Calculated properties

PET-OMat-S (machine-learned potential) predicts that ordered Al₀.₅Ga₀.₅N (P4̄m2, no. 115) (2 + 2 superlattice) has an atomic volume of 11.2 A^3/atom.
PET-OMat-S (machine-learned potential) gives intermetallic RhIr₂Al₃ (P4/mmm, no. 123) (remark: without LO-TO splitting) a highest optical phonon frequency at Γ of 398 cm-1.
r²SCAN+SOC gives BaCaHgSb₂ (barium calcium mercury antimonide) (Cmc2₁, no. 36) an atomic volume of 33.1 A^3/atom.
DFT (PBEsol) gives sodium zinc arsenate (I4̄, no. 82) a computed bandgap energy of 2.98 eV.
DFT (PBEsol) predicts that BaNiRhGe2 (I-4m2) has a wavenumber of the lowest-lying optical phonon at the Brillouin zone centre (negative if imaginary) of 94.59 cm-1, a phonon contribution to the basal-plane electrical resistivity at 300 K of 37.09 micro-ohm cm, a ρph(300 K) along c of 61.22 micro-ohm cm, an electron-phonon coupling strength λ of 0.433 and an electron mean free path λ (300 K) of 4.019 nm.
PET-MAD-S 1.6 (machine-learned potential) gives MgTi2O4 (Fd-3m) (-1% uniaxial strain along [001]) (remark: without LO-TO splitting) a highest optical phonon frequency at Γ of 618 cm-1.
DFT (r2SCAN) predicts that La4Se3S (Pm-3m) (remark: doubtful: the k-mesh, or the interpolation on it, may be too coarse) has an average DOS within approximately ±0.2 eV of the Fermi level of 0.527 states/eV per atom.
DFT (r2SCAN) predicts that TaV₅C₃ (tantalum vanadium carbide) (R3, no. 146) (on the lattice of TaNb5C3) has a computed bandgap energy of 0.00 eV.
CAM-B3LYP predicts that PbYAgS₂Se (Cmcm, no. 63) (remark: without LO-TO splitting) has a highest optical phonon frequency at Γ of 281 cm-1.
DFT (r2SCAN) predicts that Sr₂ZnS₂F₂ (P4̄m2, no. 115) has a wavenumber of the lowest-lying optical phonon at the Brillouin zone centre (negative if imaginary) of 89.57 cm-1.
DFT (r2SCAN) gives intermetallic Hf₄CoAg (P4/mmm, no. 123) an a-axis length of 3.180 Å, a c-axis length of 11.36 Å, a ρ of 12.74 g/cm^3, an average nearest-neighbor distance ⟨dNN⟩ of 2.884 Å and a mean Ag–neighbor distance (12 nearest neighbors) of 3.062 Å.
DFT (PBEsol) predicts that ordered Hg₀.₂Zn₀.₈Se₀.₆Te₀.₄ (Imm2, no. 44) has an electron effective mass of 0.05 m0.
DFT (PBEsol) gives intermetallic HfTaMo₄ (Cmmm, no. 65) a computed bandgap energy of 0.00 eV.
MS1 predicts that Sb₂OSeS (P1, no. 1) has an E_form of -0.58 eV/atom.
DFT (r2SCAN) gives TaNb5Te6 (P-62m) a computed bandgap energy of 0.00 eV.
DFT (r2SCAN) gives ordered In₀.₈Al₀.₂P (Imm2, no. 44) an E_form of -0.44 eV/atom.
DFT (r2SCAN) gives In₅AlAs₂Sb₄ (P3m1, no. 156) (-1% biaxial strain in the (0001) plane) (remark: without LO-TO splitting) a highest optical phonon frequency at Γ of 344 cm-1.
Measurements on CuSiO3 (R-3) find a volume of 15.50 Å³/atom (diffraction). DFT (LDA) predicts that copper metasilicate (Pmma, no. 51) (remark: not the ground state; doubtful: it relaxed to a cell whose proportions differ from the given one's by over 8%) has an atomic volume of 10.5 A^3/atom.
PBEsol+DMFT gives YCoP₂ (yttrium cobalt phosphide) (I4̄m2, no. 119) a maximum PM-phase persistent d-shell moment of 0.216 Bohr magnetons, a largest instantaneous d-shell magnetic moment of 1.363 Bohr magnetons and a mass enhancement m*/m of 1.264.
PET-OMat-S (machine-learned potential) gives Cs₅AuI₄ (cesium gold iodide) (I4/mmm, no. 139) a shear modulus (VRH average) of 3.90 GPa, an aggregate Young's modulus Y (VRH) of 10.11 GPa, a C11 of 13.24 GPa, a C12 of 8.63 GPa, a C13 of 2.92 GPa and a C33 of 18.77 GPa.
BEEF-vdW gives Ba2Ni3Ga (Pmm2) an atomic volume of 24.4 A^3/atom.
r²SCANh predicts that Sr₂AsCl (R3̄m, no. 166) has a computed bandgap energy of 2.18 eV.
PET-MAD-S 1.6 (machine-learned potential) predicts that intermetallic HfAuAl (P6̄m2, no. 187) has a bulk modulus of 144 GPa.
In the lab, Fe3Sn (P63/mmc) shows an ordered moment of 2.27 μB (D0_19, for Fe, 77 K). BLYP gives D019 Fe₃Sn an average DOS within approximately ±0.2 eV of the Fermi level of 0.619 states/eV per atom, a spin polarisation in the vicinity of the Fermi level of -8.81 % and a largest local magnetic moment (spin contribution) of 2.382 Bohr magnetons.